Calculated properties

| formula | space group | system | expt. | method | remark | result |
|---|---|---|---|---|---|---|
| Hf₃GeO | Cmcm, no. 63 | uniaxial strain ε = +2.4% along [100] | - | mBEEF | - | average DOS within approximately ±0.2 eV of the Fermi level 0.320 states/eV per atom |
| Ga₂Al₅Sb₇ | R3m, no. 160 | - | - | SevenNet-l3i5 (machine-learned potential) | without LO-TO splitting | highest optical phonon frequency at Γ 278 1/cm |
| Ca₂Al₂Se₃Te₂ | P3̄m1, no. 164 | - | - | rev-vdW-DF2 | without LO-TO splitting | highest optical phonon frequency at Γ 447 1/cm |
| Hf4TiAl3 | Fmmm | - | - | r²SCAN | - | volume 18.9 Å³/atom |
| ordered BaZr₀.₇₅Ti₀.₂₅O₃ | P4/mmm, no. 123 | P = 4 GPa | - | PET-MAD-S 1.6 (machine-learned potential) | - | volume 14.0 Å³/atom |
| YSeS | Cm, no. 8 | - | - | MACE-MPA-0 (machine-learned potential) | - | GH 19.69 GPa; E_VRH 53.28 GPa; Poisson's ratio (Voigt–Reuss–Hill average) 0.353; polycrystalline longitudinal sound velocity 4.449 km/s; polycrystalline transverse sound velocity 2.121 km/s; Debye temperature from elastic wave velocities 242.0 K |
| TiSHBr | R3m | - | - | rVV10 | - | extinction coefficient κ (λ = 193 nm) 1.381 |
| ordered KAl₀.₅In₀.₅Sb | Cm, no. 8 | - | - | TPSSh | - | calculated Eg (direct) 1.127 eV |
| urea (CH4N2O) | P-421m | at 4 GPa | CH4N2O (P-421m) at ambient pressure: a = 5.576, c = 4.692 Å (100 K, diffraction) | HSE06+D3 | - | length of lattice vector a 5.174 Å; unit-cell edge length c 4.589 Å; D_calc 1.623 g/cm^3; nearest-neighbor distance averaged over all atoms 1.075 Å; d_min(O–first shell) 1.270 Å; distance from oxygen to the furthest atom in its first coordination sphere 1.270 Å |
| CaB₂Te₄ | I4/m, no. 87 | - | - | HSE06 | - | calculated band gap 1.17 eV |
| C6Ge3Si5 | R3m | - | - | PBEsol | - | volume 12.6 Å³/atom |
| Ge₃Se₂Te | P2/m, no. 10 | - | - | LAK | doubtful: it includes the strain energy of another functional's geometry | ΔHf 0.07 eV/atom |
| Au₂InBi₂ | P6₃/mmc, no. 194 | P = 4 GPa | - | r²SCAN | - | average DOS within approximately ±0.2 eV of the Fermi level 0.328 states/eV per atom |
| ordered SrTe₀.₇₅S₀.₂₅ | Pm3̄m, no. 221 | uniaxial strain ε = -1% along [001] | - | r²SCAN | - | calculated band gap 2.24 eV |
| BaSrHfS4 | Cmmm | -0.5% biaxial strain in the (001) plane | - | vdW-DF3-opt2 | doubtful | hole conductivity effective mass (directional harmonic mean) 0.840 mₑ |
| D1a MoNi₄ | - | - | - | RPA@r²SCAN | - | ΔHf -0.02 eV/atom |